Simulation summary

## CdInSbTe (space group R3m), (10-14) surface
r²SCAN results
E_surf: 0.46 J/m^2

## CeAs (space group Fm3̄m)
r²SCAN results
remark: the magnetic order is undecided
site magnetic moment (max.): 0.95 μ_B
magnetic polarization J: 0.00 T
abs(P(E_F)): 0.00 %
energy change from FM to the most stable non-FM ordering: 0.0 meV per magnetic atom
measured: ordered moment 0.8 μB (for Ce)

## Fe3P6O20 (space group C2221)
r2SCAN+U results
remark: the magnetic order is undecided
magnetization M: 0.21 Bohr magnetons per atom

## BiCaLi (space group Pnma)
HSE06 results
computed min. direct gap: 1.09 eV